{"formula": "Cu₃N", "sg": "Pm3̄m", "case": "Ti incorporated on the Cu sublattice (Ti_Cu), 1 of 24 replaced", "xc": "LDA", "calculated HOMO-LUMO energy gap ΔE_HL [eV]": 0.000}
{"formula": "Au₂BaMg₂", "sg": "I4/mmm", "xc": "PBEsol", "near-Fermi-level density of states (DOS, window half-width ≈ 0.4 eV) [states/eV per atom]": 0.510}
{"formula": "CoNa₂O₄Sn", "sg": "P2/m", "case": "Bi incorporated on the Sn sublattice (Bi_Sn), 1 of 4 replaced", "xc": "GW (G0W0 from HSE06)", "calculated HOMO-LUMO energy gap ΔE_HL [eV]": 1.827}
{"formula": "Sc2ZrTaNi8Ga4", "sg": "Imm2", "xc": "PET-OMat-S (machine-learned potential)", "VRH shear modulus G [GPa]": 61.28, "E_Hill [GPa]": 160.9, "highest Γ-point phonon frequency of the simulation cell [1/cm]": 271.6, "mixing energy relative to ScZrNi₄Ga₂ and ScTaNi₄Ga₂ in the P6̄m2 structure [meV atom⁻¹]": 0.587, "ν_H": 0.313, "v_L (polycrystal) [km s⁻¹]": 5.296}
{"formula": "Bi₃Se₄", "sg": "R3̄m", "case": "S incorporated on the Se sublattice (S_Se) (6-fold site), 1 of 16 replaced", "xc": "HSE06+D3(BJ)", "ΔE_sub [eV]": -0.10}
{"formula": "rock-salt CrN", "sg": "Fm-3m", "case": "Ru substituting for Cr, 1 in 16", "xc": "PBEsol", "remark": "not the ground state", "ΔE_sub [eV]": 2.48}
{"formula": "BaSnO3", "sg": "R-3", "case": "(11-20) surface, 5.7 Å film", "xc": "SevenNet-l3i5+D3(BJ) (machine-learned potential)", "surface formation energy [J m-2]": 0.81}
{"formula": "CdZn3O4", "sg": "R-3m", "xc": "PBEsol+U", "calculated widest gap in the density of states around E_F [eV]": 0.886, "calculated HOMO-LUMO energy gap ΔE_HL [eV]": 0.886, "experimental value": "CdZn3O4 (alloy, P63mc): band gap = 2.46 eV (film, near-band-edge luminescence)"}
{"formula": "MgHgZn2S4", "sg": "R3m", "case": "(11-20) surface, 5.9 Å film", "xc": "HSEsol", "calculated energy band gap [eV]": 3.10}
{"formula": "Ca₃Cd₃Zn", "sg": "Imm2", "xc": "PET-MAD-S 1.6 (machine-learned potential)", "v_t (polycrystal) [km s⁻¹]": 1.941, "elastic-constant Debye temperature T_D [K]": 215.0}
{"formula": "Ni3AuInBi", "sg": "P3m1", "case": "(11-20) surface, 8.8 Å film", "xc": "r²SCAN+rVV10", "surface formation energy [J m-2]": 1.02}
{"formula": "MgTi3O6", "sg": "R-3", "case": "(11-20) surface, 10.3 Å film", "xc": "HISS", "calculated energy band gap [eV]": 1.87}
{"formula": "(101̄0) AgGeSc surface", "sg": "P6̄2m", "case": "13.8 Å thick", "xc": "PBEsol", "WF [eV]": 3.91}
{"formula": "H₂KO₄P", "sg": "Fdd2", "xc": "DD-RSH-CAM", "calculated widest gap in the density of states around E_F [eV]": 10.63, "calculated HOMO-LUMO energy gap ΔE_HL [eV]": 10.63, "experimental value": "H2KO4P (I-42d): band gap = 6.95 eV (298 K)"}
{"formula": "ZrZn3", "sg": "Pm-3m", "case": "neutral Zn-on-Zr antisite, 32-atom cell, Zr-rich", "xc": "TM", "remark": "doubtful: it includes the strain energy of another functional's geometry", "energy of formation [eV]": 2.27}
{"formula": "(110) AsPdRu surface", "sg": "F4̄3m", "case": "10.1 Å thick", "xc": "PBEsol", "WF [eV]": 4.74}